Computed values

formula	space group	method	result	measured
KAuI3	C2/m	DFT-PBE	net magnetic moment μ 0.00 μB/atom	-
Ba2Cd	I4/mmm	DFT-r2SCAN	volume 47.4 Å3/atom	volume 46.23 Å³/atom (diffraction)